Computed values

Compound  Space group  Case  Theory  Remark  Result  measured
Ni-Sn compound Ni8Sn  I4/mmm  biaxially strained by -3% in the (001) plane  hybrid DFT (HSE06)  doubtful  ΔE vs. the undeformed cell 23.00 meV/atom; mean in-plane stress σ_∥ (positive = tensile) -10.88 GPa  -
Zr-Pd-Ag compound Zr4PdAg  I422  -  DFT (PBEsol)  without LO-TO splitting  highest optical phonon frequency at Γ 251 cm⁻¹  -
ordered Rb0.75K0.25I2  Cm  -  DD-RSH-CAM+SOC  -  calculated E_g^dir 1.935 eV  -
CdYZn4  P6/mmm  -  hybrid DFT (HSE06)  -  calculated band gap 0.00 eV  -
Ti4NbV3Si4  I-42m  -  DFT (PBEsol)  -  formation energy -0.69 eV/atom  -
V-Rh-Ni compound VRh2Ni  P4/mmm  -  SevenNet-l3i5 (machine-learned potential)  -  volume per atom 13.1 Å³ per atom  -
Co-In compound Co7In  Fm-3m  -  DFT-LDA  -  elastic stiffness constant C44 134.8 GPa; maximum site-projected spin moment 1.368 Bohr magnetons; isotropic Poisson ratio (VRH) 0.322; isotropic aggregate V_P 5.939 km s⁻¹; speed of sound (shear waves, polycrystal) 3.045 km s⁻¹; Debye temperature from elastic constants 456.0 K  -
copper zinc hafnium selenide (Cu2ZnHfSe4)  I-4  -  DFT (r2SCAN)  -  electron band mass 0.54 m0  -
PtSSe  P3m1  -  r2SCAN+D3(BJ)  -  volume per atom 19.7 Å³ per atom  -
Mn-Ag compound MnAg2  P4/nmm  -  DFT (PBEsol)  not the ground state; without LO-TO splitting  highest optical phonon frequency at Γ 270 cm⁻¹  -
Y4SbS3  I4/mmm  -  PET-MAD-S 1.6 (machine-learned potential)  without LO-TO splitting  highest optical phonon frequency at Γ 300 cm⁻¹  -
Zr-In compound Zr3In  P6_3/mmc  -  TPSS  -  volume per atom 22.1 Å³ per atom  Zr3In (Pm-3m): volume 22.18 Å³/atom (diffraction)
ordered Cd0.25Zn0.75S0.75Te0.25  P3m1  uniaxially strained by -0.75% along [1-100]  hybrid DFT (HSE06)  -  mean transverse strain ε_trans 0.222 %  -
tin mercury selenide (SnHgSe2)  P6_3mc  -  r2SCAN+rVV10  -  softest optical mode frequency at q = 0 (negative if unstable) 14.45 cm⁻¹  -
B2 MnNi  Pm-3m  uniaxially strained by +1.5% along [001]  DFT (r2SCAN)  -  softest optical mode frequency at q = 0 (negative if unstable) 259.2 cm⁻¹  -
TiSi3C4  R3m  at a pressure of 8 GPa  DFT (r2SCAN)  without LO-TO splitting  highest optical phonon frequency at Γ 911 cm⁻¹  -
CuF3  P6322  -2% biaxial strain in the (10-10) plane  BLYP+D3(BJ)  without LO-TO splitting  highest optical phonon frequency at Γ 495 cm⁻¹  -
Cr-Rh compound Cr3Rh  Pm-3m  -  DFT (r2SCAN)  -  N(E) within ~0.2 eV of E_F 1.292 states/eV per atom; mean Fermi velocity ⟨v_F⟩ 3.949 10⁵ m/s  -
La-Y-Pd compound LaYPd2  Fm-3m  -  PET-OMat-S (machine-learned potential)  without LO-TO splitting  highest optical phonon frequency at Γ 131 cm⁻¹  -
MgAs2O6  P-31m  -  SevenNet-l3i5 (machine-learned potential)  without LO-TO splitting  highest optical phonon frequency at Γ 692 cm⁻¹  -
Ge5Si3  Amm2  -  DFT (PBEsol)  -  softest optical mode frequency at q = 0 (negative if unstable) 64.08 cm⁻¹  -
Co-Au compound Co7Au  Fm-3m  -  PBEsol+DMFT  -  long-time d-shell moment in the paramagnet (maximum over sites) 1.132 Bohr magnetons; maximum instantaneous local moment of a d shell 1.748 Bohr magnetons; quasiparticle mass renormalization 3.128  -
Cu-Ir-Mg compound Cu2IrMg  P4/mmm  -  RPA@r2SCAN  -  formation energy -0.11 eV/atom  -
Ti3SeS5  P31m  -  HSE06+D3(BJ)  -  calculated band gap 0.25 eV  -
ordered HgSe0.5Te0.5  Pmm2  -  DFT (PBEsol)  without LO-TO splitting  highest optical phonon frequency at Γ 157 cm⁻¹  -
MoAgNi2  I-4m2  -  hybrid DFT (HSE06)  -  N(E) within ~0.2 eV of E_F 0.544 states/eV per atom; mean Fermi velocity ⟨v_F⟩ 4.059 10⁵ m/s; G_Hill 51.10 GPa; Hill Young's modulus E_H 141.7 GPa; elastic stiffness constant C11 256.9 GPa; elastic stiffness constant C12 221.8 GPa  -
Nb-Cu compound NbCu3  P4/nmm  -  PET-OMat-S (machine-learned potential)  -  G_Hill 40.60 GPa; Hill Young's modulus E_H 111.5 GPa; elastic stiffness constant C11 201.3 GPa; elastic stiffness constant C12 115.5 GPa; elastic stiffness constant C13 132.5 GPa; elastic stiffness constant C33 163.9 GPa  -
cubic perovskite strontium ferrate(IV)  Pm-3m  -  optB88-vdW  -  volume per atom 11.3 Å³ per atom  -
Ti-Nb-Al compound TiNbAl4  F-43m  in the unit cell of LuNbAl4  DFT (PBEsol)  without LO-TO splitting  highest optical phonon frequency at Γ 498 cm⁻¹  -
ordered AuGaSe0.5S1.5  Cm  -  WC  doubtful: it includes the strain energy of another functional's geometry  formation energy -0.35 eV/atom  -
cesium hexachloroantimonate  R-3  -  PET-OMat-S (machine-learned potential)  without LO-TO splitting  highest optical phonon frequency at Γ 308 cm⁻¹  -
Hf-Pt-Ga compound HfPt2Ga  P6_3/mmc  +1.5% biaxial strain parallel to (11-20), zero out-of-plane strain  SCAN  -  calculated band gap 0.00 eV  -